Calculated properties

PBE predicts that phosphorus substituting for oxygen (site 3 of 3) in ditantalum pentoxide (Ta2O5) (space group Cmmm, no. 65) (10% P doping) has a net spin magnetic moment per cell of 1 μ_B and a largest on-site spin moment of 0.430 μ_B. PBEsol predicts that antimony substituting for tellurium (next to 3 Cd and 1 Mg) in Cd1 Mg1 Te2 (space group P3m1, no. 156) (+1.6% biaxial strain in the (0001) plane, 1/18 doping) has a calculated maximum gap around the Fermi energy of 1.067 eV and a calculated occupied-unoccupied gap of 0.000 eV. PBEsol predicts that N substituting for S (site 1 of 3) in In4SeS3 (space group Pm) (1 in 12) has a lattice parameter a of 4.319 Å, a unit cell dimension b of 3.940 Å, a cell parameter along the c axis of 10.79 Å, a mean distance between the dopant and its 3 nearest neighbours of 2.127 Å and a lattice volume change on a per-atom basis of -3.531 %. HSE06@PBE predicts that the (110) face of zircon-type BNbO4 (film thickness 4.4 Å) has an electron affinity of 4.57 eV. PBEsol predicts that Mg1 O2 S3 Zn4 (space group Imm2, no. 44) has a longitudinal sound speed in the polycrystalline material of 5.677 km/s, a S-wave velocity of the polycrystalline material of 2.819 km/s and a Debye temperature from elastic constants of 372.8 K. rev-vdW-DF2 predicts that the (100) face of As3 Ga1 In2 (space group I-4m2, no. 119) (film thickness 6.2 Å) has an electron affinity of 4.81 eV. r2SCAN predicts that InGa2PAs2 (space group Cm) has a volume of 23.7 Å3/atom. PBE gives the (11-20) face of C1 Ge1 Si2 (space group R3m, no. 160) (film thickness 8.3 Å) a workfunction of 4.38 eV. Experiment gives bulk Mg2Sn (Fm-3m) a smallest direct gap of 1.2 eV. optB88-vdW predicts that the (111) face of antifluorite dimagnesium stannide (space group Fm-3m, no. 225) (film thickness 11.7 Å) (remark: doubtful: the gap is so narrow that the bands may be crossed or inverted) has a calculated lowest direct band-gap energy E_dir of 0.876 eV. HSE06@PBE gives the (11-20) face of Al1 B1 N1 P1 (space group P3m1, no. 156) (film thickness 11.1 Å) an ionization potential of 5.42 eV. PET-OMAD-S (machine-learned potential) predicts that a neutral vacancy on the carbon sublattice in 2H-carborundum (space group P63mc, no. 186) (36-atom supercell at +1.5% equibiaxial strain parallel to (0001), C-rich growth conditions) has a formation enthalpy of 3.48 eV. Experimentally, BN (cubic, F-43m) has an electron affinity of -0.3 eV. LDA predicts that a freestanding sheet of rhombohedral boron nitride (layer count 4) (remark: doubtful) has an electron affinity of 2.26 eV. PBE+D3 predicts that SnGeSi4O12 (space group C2) (remark: doubtful: it includes the strain energy of another functional's geometry) has an E_form of -2.31 eV/atom. r2SCAN predicts that the (110) face of Al2 Cu1 Ni1 (space group P4/mmm, no. 123) (film thickness 4.1 Å) has a workfunction of 4.77 eV. PBE gives the (11-20) surface of KO3Br (space group R3m) (12.1 Å film) a specific surface energy of 0.11 J m⁻². PBE gives the (100) surface of RhGe (space group Pnma) (5.7 Å film) a workfunction of 4.76 eV. rVV10 gives a neutral native tellurium interstitial in Se3 Te1 W2 (space group P-3m1, no. 164) (36-site supercell) a largest host-atom relaxation distance of 1.929 Å. PBE predicts that CsK3Ag2Bi2 (space group Pm) has a mixing enthalpy with respect to Cmcm K2AgBi and Cmcm Cs2AgBi of 11.38 meV atom⁻¹. PBEsol predicts that a neutral S vacancy in TlAlSSe (space group R3m) (28-atom cell) has a mean outward NN displacement Δr around the defect of 0.320 Å and a largest host-atom relaxation distance of 0.329 Å. As measured, SnO2 (P42/mnm) has an ionisation energy of 8.6 eV. HSE06@PBE predicts that the (0001) face of tin(IV) oxide (SnO2) (space group P3221, no. 154) (film thickness 14.6 Å) has an ionization potential of 8.72 eV. PBE+D3(BJ) gives a freestanding sheet of cadmium dichloride (CdCl2) (space group R-3m, no. 166) (layer count 3) an average nearest-neighbour interatomic distance of 2.656 Å, a thickness d from the bottommost to the topmost atom of 14.69 Å and a mean interlayer d-spacing of 5.887 Å. As measured, CaCO3 (R-3c) has a formation enthalpy of -1207 kJ/mol (marble (calcite), 298 K). PBE predicts that calcite calcium carbonate (space group R-3c, no. 167) has an E_form of -2.31 eV/atom. r2SCAN gives cobalt substituting for silicon (site 2 of 3) in Ge2 Si3 (space group C2/m, no. 12) (16.7% Co doping) a mean distance between the dopant and its 4 nearest neighbours of 2.355 Å and a lattice volume change on a per-atom basis of -12.18 %. PBEsol predicts that a neutral vacancy on the silicon sublattice in CsCl-type ruthenium monosilicide (32-site supercell) has a mean outward NN displacement Δr around the defect of 0.051 Å and a largest host-atom relaxation distance of 0.083 Å. PBEsol predicts that CoNi2 (space group C2/m) has a shortest interatomic distance of 2.407 Å. Stillinger-Weber (force field) predicts that Cd1 Hg5 S6 (space group P31m, no. 157) has a volume of 25.1 Å3/atom. PET-OMat-S (machine-learned potential) gives Sb substituting for Si in Sn7Si (space group P-43m) (1 in 4) an energy of substitution of -0.30 eV. r2SCAN gives the (010) face of magnesium germanium diphosphide (MgGeP2) (space group Pna21, no. 33) (film thickness 12.2 Å) an average nearest-neighbour interatomic distance of 2.343 Å, a geometric slab thickness excluding atomic radii of 10.89 Å and a shortest interatomic distance of 2.184 Å. HSE06@PBE predicts that lithium hexafluoroarsenate(V) (LiAsF6) (space group R-3, no. 148) has a calculated maximum gap around the Fermi energy of 7.545 eV and a calculated occupied-unoccupied gap of 7.545 eV. PBE gives a neutral Al vacancy in Ga3AlN3P (space group P3m1) (32-atom cell) a density of states N(E) averaged over approximately EF ± 0.4 eV of 0.091 states/eV per atom. Experimentally, Ge (Fd-3m) has a volume of 22.64 Å³/atom (298 K, diffraction). PET-OMat-S (machine-learned potential) gives germanium (Ge) a volume of 24.0 Å3/atom. SevenNet-l3i5 (machine-learned potential) predicts that As2 Ba1 Hg1 Sr1 (space group P3m1, no. 156) has a volume of 31.7 Å3/atom.